Calculated properties

[PET-OMat-S (machine-learned potential)] D019 Fe3Ga, under biaxial strain of -0.8% in the (10-10) plane: volume per atom = 12.1 Å3/atom [observed: unstrained Fe3Ga (Pm-3m): volume 12.67 Å³/atom (diffraction)]
[GGA-PBEsol] LaScSe3 (Pnma, No. 62): wavenumber of the lowest-lying optical phonon at the Brillouin zone centre (negative if imaginary) = 41.05 cm-1
[AM05+SOC] MnB2 (Cmmm, No. 65) (remark: not the ground state): DOS within ~0.4 eV of EF = 0.465 states/eV per atom, largest on-site spin moment = 1.954 μ_B, largest orbital moment magnitude on any atom = 0.006 μ_B [observed: MnB2 (P6/mmm): ordered moment 2.6 μB (powder, for Mn, neutron diffraction)]
[BLYP] Rb2KTeH (P4/mmm): volume per atom = 36.8 Å3/atom